DFT results

We ran HLE17 on Heusler MnFe₂Si and found that its DOS near EF (about ±0.4 eV) is 1.037 states/eV per atom, its spin polarization around the Fermi energy is -55.02 % and its maximum site-projected spin moment is 2.971 μ_B.

We ran r²SCAN on the (100) surface of MoCoP (space group Pnma) (8.6 Å film) and found that its calculated electronic band gap is 0.00 eV.

We ran LDA on an ultrathin sheet of NbTe₂ (space group P6̄m2, no. 187) (1L) and found that its calculated electronic band gap is 0.00 eV. Experimentally, bulk NbTe2 (C2/m) has a band gap of 0 eV (a metal, no gap).

When Ba3V2O3S4 (space group P63) is calculated with HSE06, the maximum site-projected spin moment is 1.871 μ_B.

We ran GGA-PBEsol on neutral H in an interstitial position in Al₂CO (space group I4̄2d, no. 122) (32-atom simulation cell) (remark: doubtful) and found that its total magnetization of the cell is 0.240 μ_B and its maximum site-projected spin moment is 0.006 μ_B.

When a TiRh₂(010) slab (space group Pnma, no. 62) (film 8.2 angstroms in thickness) is calculated with r²SCAN, the average nearest-neighbor distance is 2.484 Å, the distance between the top and bottom atomic planes of the slab is 6.096 Å and the separation of the closest pair of atoms is 2.438 Å.

We ran PET-MAD-S 1.6+D3(BJ) (machine-learned potential) on an ultrathin sheet of In₂Te₅(II) (1L) and found that its heat of formation is -0.22 eV per atom.

When a B₅PAs₃Sb(112̄0) slab (space group R3m, no. 160) (film 5.1 angstroms in thickness) is calculated with PET-OMat-S (machine-learned potential), the γ_surf is 1.32 J/m2.

When the (100) surface of BaNbRhAs2 (space group I-4m2) (6.1 Å film) is calculated with MACE-MPA-0 (machine-learned potential), the γ_surf is 1.07 J/m2.

When a sheet of 1T-TiS2 (space group P-3m1) (1 layer) is calculated with rev-vdW-DF2, the DOS near EF (about ±0.2 eV) is 0.211 states/eV per atom.

When S-site Se in ZnPS₃ (space group R3̄, no. 148) (on 1 of 24 sublattice sites) is calculated with DD-r²SCANH, the calculated largest eigenvalue gap in the neighborhood of the Fermi level is 3.646 eV and the calculated E_LUMO − E_HOMO is 3.646 eV. Measurements on ZnPS3 (C2/m) find an optical gap of 3.3 eV (taking the gap as direct, at room temperature, from a Tauc plot of absorption, on a single crystal).

When Zr₃V₂C₅ (space group C2/m, no. 12) is calculated with EV93, the DOS near EF (about ±0.4 eV) is 0.413 states/eV per atom.

We ran r²SCAN on In-site Mn in B2 PdIn (on 1 of 16 sublattice sites) and found that its DOS near EF (about ±0.4 eV) is 0.324 states/eV per atom, its spin polarization around the Fermi energy is -3.09 %, its total magnetization of the cell is 4.746 μ_B and its maximum site-projected spin moment is 4.429 μ_B.

When InBiSe2 (space group R3m) is calculated with PET-OMat-S (machine-learned potential), the cell volume per atom is 30.3 A^3/atom.

When Al-site Si in ZrNbAlC (space group P3̄m1, no. 164) (on 1 of 8 sublattice sites) is calculated with rev-vdW-DF2 (remark: doubtful: it includes the strain energy of another functional's geometry), the energy of substitution is -0.28 eV.

We ran HSE12 on the (100) surface of Nb2Te3 (space group C2/m) (18.6 Å film) and found that its E_vac − EF is 4.81 eV.

When K₈CaSe₉ (space group Cm, no. 8) (two solute atoms far from each other) is calculated with PET-MAD-S 1.6 (machine-learned potential), the binding energy Eb of the defect pair (negative for attraction) is -0.073 eV.

When SrNi₂Si₂ (space group I4/mmm, no. 139) is calculated with MACE-MPA-0 (machine-learned potential), the cell volume per atom is 16.9 A^3/atom.

We ran GGA-PBEsol on a TiNiAl₂(110) slab (space group P4/mmm, no. 123) (film 8.0 angstroms in thickness) and found that its E_vac − EF is 4.43 eV.

We ran r²SCAN+D3(BJ)-ATM on a SrZn(001) slab (space group Pnma, no. 62) (film 9.3 angstroms in thickness) and found that its E_vac − EF is 2.65 eV.

When Au-site Ni in Au₂Ag₇ (space group P3̄1m, no. 162) (16.7% Ni substitution) is calculated with GGA-PBEsol (remark: doubtful), the DOS near EF (about ±0.4 eV) is 0.290 states/eV per atom.

We ran GGA-PBEsol on a neutral In-on-Ga antisite (next to 4 Sb) in In3Ga3AsSb5 (space group Cm) (36-atom cell) and found that its DOS near EF (about ±0.4 eV) is 0.081 states/eV per atom.

We ran r²SCAN on a CoSn₈(101̄0) slab (space group P6̄2m, no. 189) (film 13.9 angstroms in thickness) and found that its average nearest-neighbor distance is 2.810 Å, its distance between the top and bottom atomic planes of the slab is 11.73 Å and its separation of the closest pair of atoms is 2.677 Å.

We ran r²SCAN+rVV10 on Se-site As (site 4 of 4) in Mg₃Pb₄S₃Se₄ (space group Cm, no. 8) (on 1 of 12 sublattice sites) and found that its energy of substitution is 1.94 eV.